Calculated properties

| Compound | Symmetry | Case | measured | Functional | Calculated band gap [eV] |
|---|---|---|---|---|---|
| CsKMg2F6 | Cmcm | - | - | DFT-HSE06 | 8.54 |
| BiO(HCO3) | C2/m | - | - | DFT-HSE06 | 4.51 |
| RbAgHfSeS2 | P21/m | - | - | DFT-r2SCAN | 0.77 |
| W12Ni23 | Pmm2 | no spin | - | DFT-r2SCAN | 0.00 |
| Au3Ge2P4 | C2/c | - | - | DFT-r2SCAN | 0.00 |
| CsSnTe2 | P-1 | - | - | DFT-HSE06 | 1.51 |
| AgTaF6 | P42/mcm | - | - | DFT-HSE06 | 5.53 |
| V16Mo16O87Te | R3m | no spin | - | r2SCAN+rVV10 | 0.18 |
| Al8OsW11O48 | P1 | - | - | DFT-HSE06 | 2.73 |
| Cd15Ga16SnO16N16 | P1 | - | - | DFT-HSE06 | 0.00 |
| Mg3HgSe4 | P-43m | - | - | DD-r2SCANH with spin-orbit coupling | 2.76 |
| Ca5In2Sb6 | Pbam | start: r²SCAN | band gap 0.64 eV (orthorhombic) | GW (G0W0 from r2SCAN) | 0.78 |
| Cu2MgSiS4 | Pmn21 | - | optical gap 3.2 eV (at an unstated temperature, by diffuse reflectance) | DFT-HSE06 | 3.07 |
| beta1-PdZn | - | - | - | DFT-r2SCAN | 0.00 |
| Zr3Co5Si | P-3m1 | - | - | DFT-r2SCAN | 0.00 |
| Co2PtGe4As2 | P21/c | - | - | DFT-r2SCAN | 0.00 |
| Zn23SnTe24 | P-4m2 | - | - | DFT-HSE06 | 0.74 |
| BaTe | Cmcm | - | - | HSE06+D3 | 1.86 |
| KNaBaCu4O8 | Amm2 | - | - | r2SCAN+U | 1.14 |
| TiMo2Sn | P4/nmm | - | - | DFT-r2SCAN | 0.00 |
| Bi2O2(SO4) | C2/c | - | - | DFT-HSE06 | 4.03 |
| Ba6Ca2HgSe3O18 | Immm | - | - | DFT-HSE06 | 2.62 |
| Bi2Fe4O9 | Pbam | - | band gap 2.1 eV (approximate value) | DFT-HSE06 | 3.60 |
| CaAgHgScO4 | P2/m | - | - | DFT-HSE06 | 3.16 |
| BiIn2AsS2 | P3m1 | - | - | DFT-HSE06 | 0.22 |
| Be3Al4N6 | P63/mmc | - | - | DFT-HSE06 | 4.80 |
| Cu15RhB16S32 | P-4 | - | - | r2SCANh | 1.40 |
| BaMg16Zn15Te32 | F222 | - | - | HSEsol | 2.50 |
| Cs4GeTe4 | P-43n | - | - | DFT-HSE06 | 2.36 |
| CaPbSb2O7 | Imma | - | - | DFT-HSE06 | 0.00 |
| Be4Al6O12S | I-43m | - | - | DFT-HSE06 | 5.48 |
| Ti7Sn16TeO48 | Cmmm | - | - | DFT-HSE06 | 1.90 |